Simulation summary

Within LDA, a sheet of TaSSe (remark: doubtful) is found to have a work function of 5.93 eV.
rhombohedral CIN in R3m was studied in rVV10, where its mean electron effective mass equals 0.92 m_e.
Within PET-OMAD-S (machine-learned potential), orthorhombic Ti3VN4 in Cmmm is found to have a formation energy of -1.76 eV/atom.
Within PBEsol, orthorhombic FeAu2In in Pmmm (+3% uniaxial strain along [100], other dimensions held) is found to have a net magnetic moment of 0.00 μB/atom.
CsTaCl6 in R-3 was studied in PET-MAD-S 1.6 (machine-learned potential), where its elastic constant C11 equals 17.21 GPa, its elastic constant C12 equals 8.52 GPa, its elastic constant C13 equals 4.06 GPa, its elastic constant C33 equals 20.50 GPa and its elastic constant C44 equals 1.49 GPa.
Within WC, tetragonal RuCuAl3 in I4mm (remark: doubtful: it includes the strain energy of another functional's geometry) is found to have a formation energy of -0.42 eV/atom.
Within HSE06, monoclinic Ca2MnSbO6 in C2/m (+3.6% shear strain between [001] and [010]) (remark: not the ground state) is found to have a hole mass (harmonic mean over directions) of 1.113 m_e, a largest spin moment on one atom of 3.459 μB, an energy relative to the unstrained cell of 4.233 meV/atom and a shear stress of 3.189 GPa.
BaMnCO3F2 in P63/m (spins ferromagnetic) was studied in PBEsol, where its largest spin moment on one atom equals 4.197 μB.
monoclinic KPN5O2 in P21/c was studied in PBEsol, where its bulk modulus equals 12 GPa.
monoclinic Ba2TiO2S2 in P21/m was studied in PBEsol (remark: doubtful), where its hole mass (harmonic mean over directions) equals 1.684 m_e.
orthorhombic VB in Pnma (on the lattice of MnB) was studied in TM, where its density of states within about 0.2 eV of the Fermi level equals 0.220 states/eV per atom.
tetragonal W3MoCu2Al10 in P4/mmm (-1% biaxial strain in the (001) plane) was studied in EAM (force field), where its volume equals 16.1 Å³/atom.
rutile SnO2 was studied in PBEsol, where its volume equals 12.2 Å³/atom. Measurements on it find a volume of 11.97 Å³/atom (diffraction).
Within evGW0@r2SCAN, triclinic C18H14O2Se2 in P-1 (+1.5% biaxial strain in the (010) plane) is found to have a calculated band gap of 2.23 eV.
cubic Cs2ScRuO6 in Fm-3m was studied in PBEsol, where its density of states within about 0.2 eV of the Fermi level equals 0.451 states/eV per atom, its shear modulus (Hill average) equals 64.55 GPa, its Young's modulus (Hill average) equals 166.8 GPa, its elastic constant C11 equals 196.5 GPa, its elastic constant C12 equals 101.9 GPa and its elastic constant C44 equals 79.51 GPa.
Within PBEsol, tetragonal CoSn2 in I4/mcm (+3% uniaxial strain along [100]) is found to have a volume of 18.0 Å³/atom. Experimentally, unstrained CoSn2 (I4/mcm) has a volume of 18.42 Å³/atom (diffraction).
Within r2SCAN, Sc2W in I4/mmm is found to have a density of 7.152 g/cm³, a mean distance to the nearest neighbour of 2.848 Å, a lattice constant a of 3.241 Å, a lattice constant c of 12.10 Å and a mean distance from the Sc site to its 14 nearest neighbours of 3.298 Å.
MgSnBr6 in P312 was studied in PBEsol, where its elastic constant C13 equals 20.14 GPa, its elastic constant C33 equals 55.03 GPa, its elastic constant C44 equals 15.47 GPa, its Poisson's ratio (Hill average) equals 0.287, its longitudinal speed of sound in a polycrystal equals 3.297 km/s and its transverse speed of sound in a polycrystal equals 1.802 km/s.
PbZn2SeTe2 in P3m1 was studied in PBEsol, where its hole mass (harmonic mean over directions) equals 0.356 m_e.
Within LDA, rhombohedral Li4PbP2 in R-3m (remark: doubtful: it includes the strain energy of another functional's geometry) is found to have a formation energy of -0.40 eV/atom.
Within rMS-RPBEl, tetragonal HfFePd6 in P4/mmm is found to have a net magnetic moment of 0.57 μB/atom.
Within HSE06, Sn3Pb2Si3 in P3m1 (on the lattice of Sn3Ge2Si3) is found to have a calculated band gap of 0.00 eV.
Within CHGNet 0.3.0 (machine-learned potential), trigonal BaSnV2O8 in P-3m1 is found to have a bulk modulus of 48 GPa.
Within vdW-DF-C09, tetragonal BaCdBiBr in P4/nmm is found to have a density of states within about 0.2 eV of the Fermi level of 0.169 states/eV per atom.
Fe3Pt in Immm was studied in PET-OMat-S (machine-learned potential), where its bulk modulus equals 161 GPa.
Within OFR2, Si-V (started as P6/mmm) is found to have a density of states within about 0.4 eV of the Fermi level of 0.371 states/eV per atom.
cubic Cu3BiSe4 in P-43m was studied in r2SCAN, where its formation energy equals -0.23 eV/atom.
rhombohedral CH6BF4N3 in R3m (at 2 GPa) was studied in HSE06+D3, where its mean distance to the nearest neighbour equals 1.158 Å, its shortest distance from B to its first shell of neighbours equals 1.383 Å and its longest distance from B to its first shell of neighbours equals 1.406 Å.
SnZnO2 in P21/m was studied in r2SCAN+D3(BJ) (remark: doubtful), where its calculated smallest direct gap equals 1.790 eV.
Within PBEsol, tetragonal MgMoIr2 in P4/mmm is found to have an elastic constant C13 of 153.7 GPa, an elastic constant C33 of 251.4 GPa, an elastic constant C44 of 148.4 GPa, a Poisson's ratio (Hill average) of 0.255, a longitudinal speed of sound in a polycrystal of 5.098 km/s and a transverse speed of sound in a polycrystal of 2.923 km/s.
NaAgI6 in P-1 was studied in LC-ωPBE (remark: doubtful: it relaxed to a cell whose proportions differ from the given one's by over 8%), where its calculated band gap equals 5.42 eV.
Within r2SCAN, ZrNiGe4 in P4/mmm (+2% biaxial strain in the (001) plane) is found to have a calculated band gap of 0.00 eV.